Computed values

cubic perovskite barium zirconate, -1.6% axial strain in the [110] direction; rigid-ion Morse (force field); average volume per atom: 14.7 Å³ per atom [observed: unstrained BaZrO3 (Pm-3m): volume 14.73 Å³/atom (diffraction)]
Na3MgYSe4 (P-43m, No. 215); DFT-r2SCAN; average volume per atom: 28.5 Å³ per atom